DFT results

With r²SCAN+D3, we obtain for Eu3In2P4 in Pnnm an average volume per atom of 24.7 A^3/atom. Experiment gives it a volume of 25.59 Å³/atom (90 K, diffraction).
Calculations on sodium hydride in Fm$\bar{3}$m, No. 225 with HSE06+D3 yield an average volume per atom of 12.6 A^3/atom. As measured, it has a volume of 14.53 Å³/atom (diffraction).
Calculations on Ag$_3$CuS$_2$ in I4$_1$/amd, No. 141 with vdW-DF3-opt2 yield an average volume per atom of 17.7 A^3/atom. As measured, Ag3CuS2 (I41/amd) has a volume of 18.41 Å³/atom (diffraction).
With r²SCAN+D3, we obtain for tetragonal sodium thiophosphate an average volume per atom of 20.6 A^3/atom. As measured, Na3PS4 (P-421c) has a volume of 21.44 Å³/atom (300 K, diffraction).
With vdW-DF-cx, we obtain for ZrIr in Pm-3m an average volume per atom of 17.5 A^3/atom. When it is measured, the volume is 18.26 Å³/atom (diffraction).
With AM05, we obtain for europium manganite in Pnma, No. 62 an average volume per atom of 10.9 A^3/atom. Experiment gives EuMnO3 (Pnma) a volume of 11.67 Å³/atom (diffraction).
Calculations on cubic vanadium nitride with BEEF-vdW yield an average volume per atom of 8.8 A^3/atom. When it is measured, the volume is 8.77 Å³/atom (diffraction).
Calculations on B$_5$CdK$_3$O$_{10}$ in P2$_1$/c, No. 14 with optB86b-vdW yield an average volume per atom of 13.4 A^3/atom. As measured, it has a volume of 13.75 Å³/atom (296 K, diffraction).
Calculations on chromium arsenide in Pnma, No. 62 with AM05 yield an average volume per atom of 13.7 A^3/atom. Experiment gives CrAs (Pnma) a volume of 15.57 Å³/atom (diffraction).
Calculations on strontium peroxide in I4/mmm, No. 139 with revPBE yield an average volume per atom of 15.1 A^3/atom. Experimentally, it has a volume of 13.76 Å³/atom (diffraction).
Calculations on tellurium tetrachloride in C2/c, No. 15 with optB86b-vdW yield an average volume per atom of 29.3 A^3/atom. In experiments on it, the volume is 29.59 Å³/atom (173 K, diffraction).
Calculations on EuIr$_2$Si$_2$ in I4/mmm, No. 139 with LAK yield an average volume per atom of 17.3 A^3/atom. In experiments on EuIr2Si2 (I4/mmm), the volume is 16.78 Å³/atom (diffraction).